Calculated properties

Compound	Space group	Case	Functional	Result	observed
tetragonal O₆Pb₂SnTi	P4/mmm, No. 123	-	PBE	unit-cell parameter a 4.053 Å; unit cell dimension c 8.052 Å; ρ 8.497 g/cm^3; mean nearest-neighbour (NN) spacing 2.156 Å	-
rhombohedral ordered InSe₀.₅S₀.₅	R3m, No. 160	6 GPa	PBE+D3(BJ)	unit-cell parameter a 3.804 Å; unit cell dimension c 23.09 Å; ρ 5.863 g/cm^3; mean nearest-neighbour (NN) spacing 2.538 Å; min. S–1NN distance 2.496 Å; longest S–neighbour distance in the first coordination sphere 2.496 Å	-
GaAlB2N4	P3m1	at 2 GPa	rev-vdW-DF2	unit-cell parameter a 2.747 Å; unit cell dimension c 12.28 Å; ρ 3.607 g/cm^3; mean nearest-neighbour (NN) spacing 1.689 Å; min. N–1NN distance 1.587 Å; longest N–neighbour distance in the first coordination sphere 1.826 Å	-
trigonal MoReTe₄	P-3m1, No. 164	-	rev-vdW-DF2	unit-cell parameter a 3.586 Å; unit cell dimension c 27.47 Å; ρ 8.605 g/cm^3; mean nearest-neighbour (NN) spacing 2.719 Å	-
W3MoGeSi7	Amm2	+3% biaxial strain in the (010) plane	r²SCAN	unit-cell parameter a 3.322 Å; lattice constant b 6.365 Å; unit cell dimension c 16.17 Å; ρ 8.904 g/cm^3; mean nearest-neighbour (NN) spacing 2.637 Å; min. Ge–1NN distance 2.685 Å	-
AlB₂Fe₂ MAB phase	-	-1% biaxial strain parallel to (100)	PBE	unit-cell parameter a 2.933 Å; lattice constant b 10.91 Å; unit cell dimension c 2.824 Å; ρ 5.890 g/cm^3; mean nearest-neighbour (NN) spacing 2.006 Å; min. Al–1NN distance 2.252 Å	AlB2Fe2 (Cmmm): a = 2.925, b = 11.033, c = 2.868 Å (neutron powder diffraction, on the paper's own axes)
Rh2O3(II)-type Ga₂O₃	-	+2.4% biaxial strain parallel to (001)	PBEsol	unit-cell parameter a 7.543 Å; lattice constant b 5.138 Å; unit cell dimension c 5.031 Å; ρ 6.385 g/cm^3; mean nearest-neighbour (NN) spacing 1.954 Å; min. Ga–1NN distance 1.933 Å	unstrained Ga2O3 (corundum, R-3c): density = 6.44 g/cm³ (calculated from unit cell)
KCoInF6	Imma	-	PBE+U	unit-cell parameter a 7.456 Å; lattice constant b 7.857 Å; unit cell dimension c 11.02 Å	-
TiSi2O6	C2	-2% biaxial strain in the (001) plane	PBE	unit-cell parameter a 9.269 Å; lattice constant b 4.942 Å; unit cell dimension c 5.778 Å; ρ 2.510 g/cm^3; mean nearest-neighbour (NN) spacing 1.649 Å; min. O–1NN distance 1.627 Å	-
Sr2SnS4	Ama2	-1% uniaxial strain along [100]	r²SCAN	unit-cell parameter a 9.948 Å; lattice constant b 10.47 Å; unit cell dimension c 7.325 Å; ρ 3.674 g/cm^3; mean nearest-neighbour (NN) spacing 2.546 Å; min. S–1NN distance 2.394 Å	Sr2SnS4 (Ama2): a = 9.977, b = 10.311, c = 7.243 Å (diffraction, on the paper's own axes); unstrained Sr2SnS4 (orthorhombic): density = 3.66 g/cm³ (calculated from larger X-ray cell)
tetragonal Hg₆S₇Zn	I-4m2, No. 119	0.5 GPa	LDA	unit-cell parameter a 4.046 Å; unit cell dimension c 40.54 Å; ρ 7.476 g/cm^3; mean nearest-neighbour (NN) spacing 2.476 Å; min. Zn–1NN distance 2.334 Å; longest Zn–neighbour distance in the first coordination sphere 2.334 Å	-
ZrRuN2	P3m1	at 10 GPa	r²SCAN	unit-cell parameter a 3.065 Å; unit cell dimension c 10.93 Å; ρ 8.228 g/cm^3; mean nearest-neighbour (NN) spacing 2.096 Å; avg. NN distance at the Zr site (6 neighbors) 2.278 Å	-
Cr3Si-type Nb₃Pt	-	-1.5% biaxial strain parallel to (111)	r²SCAN	unit-cell parameter a 5.147 Å; ρ 11.55 g/cm^3; mean nearest-neighbour (NN) spacing 2.645 Å; min. Pt–1NN distance 2.859 Å; longest Pt–neighbour distance in the first coordination sphere 2.895 Å; out-of-plane strain normal to (111) 1.737 %	unstrained Nb3Pt (Pm-3n): a = 5.153 Å, density = 11.5 g/cm³
monoclinic AlGa₃In₂N₆	Cm, No. 8	-	PBE	unit-cell parameter a 5.753 Å; lattice constant b 9.969 Å; unit cell dimension c 5.406 Å; ρ 5.889 g/cm^3; mean nearest-neighbour (NN) spacing 1.968 Å; conventional-cell β 90.07 deg	-
rutile NbO₂	P4₂/mnm, No. 136	8 GPa	r²SCAN	unit-cell parameter a 4.901 Å; unit cell dimension c 2.855 Å; ρ 6.048 g/cm^3; mean nearest-neighbour (NN) spacing 1.981 Å; min. Nb–1NN distance 1.981 Å; longest Nb–neighbour distance in the first coordination sphere 2.060 Å	NbO2 (rutile type, P42/mnm) at ambient pressure: density = 5.9 g/cm³; NbO2 (rutile, P42/mnm) at ambient pressure: a = 4.84 Å
trigonal CoNi₂Si₆	P-3m1, No. 164	+1% biaxial strain parallel to (0001)	PBE	unit-cell parameter a 3.858 Å; unit cell dimension c 9.290 Å; ρ 4.781 g/cm^3; mean nearest-neighbour (NN) spacing 2.323 Å; min. Si–1NN distance 2.285 Å; longest Si–neighbour distance in the first coordination sphere 2.725 Å	-